With r2SCAN, we obtain for PtIr2O6 (P42/mnm, tetragonal) a calculated bandgap of 0.00 eV.
Calculations on SrMgSbF (P4/nmm, tetragonal) with r2SCAN yield a net magnetization of 0.00 μB per atom.
With r2SCAN, we obtain for the (01-13) surface of KTh2Te2Se (P-3m1, trigonal) an E_surf of 0.51 J m⁻².
With r2SCANh, we obtain for TlLa15In15IrO48 (P1, triclinic) a calculated bandgap of 1.65 eV.
With r2SCAN+rVV10, we obtain for the (001) surface of Cs2PdTl2 (I4/mmm, tetragonal) an E_surf of 0.24 J m⁻².
Calculations on MgCrN2 (P63/mmc, hexagonal) with r2SCAN yield a V/N of 8.7 A^3/atom.
Calculations on the (101) surface of RhIn2Ga (P42/mnm, tetragonal) with r2SCAN+rVV10 yield an E_surf of 1.13 J m⁻².
Calculations on Zr2Sb (I4/mmm) with r2SCAN yield a shear modulus μ of 36 GPa and an E of 98 GPa.
Calculations on PrC12Br2 (Immm, orthorhombic) with r2SCAN+rVV10 yield a shear modulus μ of 66 GPa and an E of 163 GPa.
Calculations on CaCdNb2O7 (Ima2) with PBEsol yield a formation enthalpy of -2.58 eV per atom.
With HSE06, we obtain for TiSi2N4 (R-3, rhombohedral) a calculated bandgap of 3.25 eV.
Calculations on Al2GeTe2 (P3m1) with r2SCAN+rVV10 yield a formation enthalpy of -0.37 eV per atom.
Calculations on La2Cu2O5 (Cmcm, orthorhombic) with r2SCAN+U+rVV10 yield a formation enthalpy of -2.40 eV per atom.
Calculations on the (01-11) surface of Pt7IrO15F (P31) with r2SCAN (remark: may be polar) yield an E_surf of 1.71 J m⁻².
Calculations on CoVO4 (Pnma, orthorhombic) with r2SCAN+U yield an E_f(V_O) at the surface of -0.72 eV.
With r2SCAN, we obtain for InV3O8 (P21/m) a shear modulus μ of 14 GPa and an E of 35 GPa.
With HSE06, we obtain for PdHf7O16 (P1) a bandgap calculated with spin–orbit coupling (SOC) of 3.21 eV.
As measured, CaSe (Fm-3m) has a band gap of 3.85 eV. As measured, CaSe (NaCl structure, Fm-3m) has a smallest direct gap of 4.9 eV (2 K, at X). With HSE06, we obtain for CaSe (R-3m, rhombohedral) a calculated minimum direct band gap of 3.87 eV and a bandgap calculated with spin–orbit coupling (SOC) of 2.97 eV.
In experiments on MgAl2O4 (Fd-3m), the electronic permittivity is 3 (square of refractive index). With HSE06, we obtain for MgAl2O4 (Cmcm, orthorhombic) a high-frequency dielectric constant of 3.07, a frequency of the lowest Γ-point optical mode of 115 1/cm and a frequency of the highest optical mode at the Γ point (LO–TO splitting included) of 876 1/cm.
Calculations on the (111) surface of LiIrIn2 (Fm-3m, cubic) with r2SCAN+rVV10 yield an E_vac − E_F of 3.65 eV.
In experiments on Ge (Fd-3m), the volume is 22.63 Å³/atom (diffraction). With a learned potential, on a structure that the potential relaxed and DFT didn't, we obtain for Ge (Cmmm, orthorhombic) a V_MLIP (MLIP-relaxed geometry, not DFT-relaxed) of 23.56 A^3/atom, a MLIP formation energy (MLIP-relaxed structure, no DFT relaxation) of 0.059 eV per atom and a ML-potential decomposition energy (negative if stable, structure relaxed by the potential and not by DFT) of 59 meV atom⁻¹.
Calculations on KBa2HfTaO7 (P4/mmm, tetragonal) with r2SCAN yield a V/N of 15.3 A^3/atom.
With r2SCAN, we obtain for the (0001) surface of ScHf2N (R3m, rhombohedral) an E_surf of 1.80 J m⁻².
With r2SCAN+U, we obtain for Sc3MoO6 (R-3, rhombohedral) a shear modulus μ of 75 GPa and an E of 197 GPa.
Calculations on NbSiSb (P4/nmm, tetragonal) with vdW-DF-cx yield a net magnetization of 0.00 μB per atom.
Calculations on Bi6Te2S (P-3m1, trigonal) with r2SCAN+D4 yield a net magnetization of 0.00 μB per atom.
Calculations on the (110) surface of Ga3Al5Ge6SiAs9 (Cm) with r2SCAN yield an E_surf of 0.78 J m⁻².
Calculations on a H interstitial defect (H_i) in BaTi3O7 (C2/c, monoclinic) with the study of a defect (r2SCAN, against HSE06's band edges, with one trapped carrier's self-interaction removed) yield an energy of formation of the defect with the Fermi energy at the gap centre, in the growth limit that favours it of -0.38 eV.
Calculations on CuGa3O5 (P-6m2, hexagonal) with r2SCAN+U+rVV10 yield a shear modulus μ of 62 GPa and an E of 169 GPa.
With r2SCAN, we obtain for K5Nb12O32 (P2/m, monoclinic) a V/N of 15.1 A^3/atom.
With r2SCAN, we obtain for CoIrGa2 (Fm-3m, cubic) (spin-unpolarized) a bulk modulus B_0 of 220 GPa.
Calculations on Sr3RhPt2Sn3 (P-62m, hexagonal) with r2SCAN yield a V/N of 23.9 A^3/atom.